{"compound": "alpha-Cs3Sb2Cl9", "space_group": "P321", "method": "PBE0@PBE", "calculated electronic band gap [eV]": 3.75, "observed": "optical gap 2.86 eV (single crystal, 295 K, UV-vis absorption edge)"}
{"compound": "Ga2InScO6", "space_group": "R3", "system": "ε_biax = +0.75% in the (0001) plane", "method": "PBE", "calculated electronic band gap [eV]": 2.84}
{"compound": "Ge5SiN8", "space_group": "Pm", "system": "uniaxially strained by +1% along [001]", "method": "HSE06@PBE", "calculated electronic band gap [eV]": 3.67}
{"compound": "Mg2STe", "space_group": "P3m1", "method": "HSE06", "calculated electronic band gap [eV]": 2.38}
{"compound": "SnSi7", "space_group": "P-43m", "method": "r2SCAN", "calculated electronic band gap [eV]": 0.41}
{"compound": "wakefieldite (VYO4)", "method": "PBEsol", "calculated electronic band gap [eV]": 2.88, "observed": "band gap 3.7 eV (phosphor host, Eu activated)"}
{"compound": "ZnMgO2", "space_group": "Cm", "method": "PBEsol", "calculated electronic band gap [eV]": 1.69, "observed": "Mg0.5Zn0.5O (alloy): band gap 4.5 eV (film)"}
{"compound": "W3MoSe5Te3", "space_group": "Pm", "method": "PBE+D3(BJ)", "calculated electronic band gap [eV]": 0.74}
{"compound": "Ti3HfCP3", "space_group": "R3m", "method": "PBE", "calculated electronic band gap [eV]": 0.00}
{"compound": "LaLiTi2O6", "space_group": "P4/mmm", "method": "r2SCAN+D3(BJ)", "calculated electronic band gap [eV]": 2.47}
{"compound": "rock-salt AgCl", "space_group": "Fm-3m", "system": "-1.5% uniaxial strain along [110]", "method": "HSE06@PBE", "calculated electronic band gap [eV]": 2.29, "observed": "unstrained AgCl (Fm-3m): band gap 3.25 eV (0 K, indirect)"}
{"compound": "NbTa4HfC6", "space_group": "P3m1", "system": "uniaxially strained by +2.4% along [11-20]", "method": "PBEsol", "calculated electronic band gap [eV]": 0.00}
{"compound": "NaFeAs", "space_group": "P4/nmm", "system": "+2.4% biaxial strain in the (001) plane", "method": "PBE", "calculated electronic band gap [eV]": 0.00}
{"compound": "InAl3O6", "space_group": "R-3", "method": "PBE", "calculated electronic band gap [eV]": 3.54}
{"compound": "Heusler MnNi2Ge", "method": "PBE", "calculated electronic band gap [eV]": 0.00}
{"compound": "cubic PbCsBr3", "method": "GW (G₀W₀@LDA)", "calculated electronic band gap [eV]": 2.53}
{"compound": "LiBeSb", "space_group": "P63mc", "method": "GW (G₀W₀@PBE)", "calculated electronic band gap [eV]": 1.33}
{"compound": "MoW2O9", "space_group": "Cmmm", "method": "HSE06@PBE", "calculated electronic band gap [eV]": 1.85}
{"compound": "VNa3O4", "space_group": "I-42m", "system": "ε_biax = +2.4% in the (001) plane", "method": "r2SCAN0", "calculated electronic band gap [eV]": 6.51}
{"compound": "GeSn3O4", "space_group": "P4mm", "method": "PBEsol", "calculated electronic band gap [eV]": 0.34}
{"compound": "In2O2ClBr", "space_group": "Pmm2", "system": "shear strain of +2.25% between the [100] and [001] directions", "method": "GW (G₀W₀@PBE)", "calculated electronic band gap [eV]": 3.63}
{"compound": "GaBP2", "space_group": "R3m", "system": "+2% (0001) biaxial strain, out-of-plane dimension fixed", "method": "r2SCAN", "calculated electronic band gap [eV]": 0.94}
{"compound": "HgMgS2", "space_group": "P-4m2", "method": "GW (G₀W₀@PBE)", "calculated electronic band gap [eV]": 2.00}
{"compound": "Pb2Si6CGe7", "space_group": "P3m1", "method": "vdW-DF-cx", "calculated electronic band gap [eV]": 0.00}
{"compound": "In2GaAlS6", "space_group": "P-6m2", "system": "at 1 GPa", "method": "PBE", "calculated electronic band gap [eV]": 0.26}
{"compound": "Pb3F5Br", "space_group": "Cmc21", "system": "at 4.5 GPa", "method": "HSE06@PBE", "calculated electronic band gap [eV]": 4.46}
{"compound": "zinc-blende InP", "method": "PBE+D3(BJ)", "calculated electronic band gap [eV]": 0.56, "observed": "band gap 1.35 eV (sphalerite, at Γ)"}
{"compound": "InGaO3", "space_group": "R32", "system": "-2.25% biaxial strain in the (10-10) plane, other dimensions held", "method": "GLLB-SC", "calculated electronic band gap [eV]": 3.55, "observed": "unstrained InGaO3 (β-Ga2O3 type, C2/m): band gap 3.3 eV (approximate)"}
{"compound": "CoLi2Cl4", "space_group": "Cmmm", "system": "uniaxially strained by +0.5% along [010]", "method": "r2SCANh", "remark": "doubtful: the cells may differ in a second way, such as a distortion that only some of them made, so their differences needn't come from the stated change", "calculated electronic band gap [eV]": 3.10}
{"compound": "AlNi2As", "space_group": "Pmn2_1", "method": "PBE", "calculated electronic band gap [eV]": 0.00}
{"compound": "Zr2HfSiO8", "space_group": "Pmm2", "system": "fixed HfZr2TiO8 cell", "method": "PBE", "calculated electronic band gap [eV]": 1.26}
{"compound": "RbO3Cl", "space_group": "R3m", "system": "uniaxially strained by +0.8% along [1-100]", "method": "r2SCAN", "calculated electronic band gap [eV]": 5.83}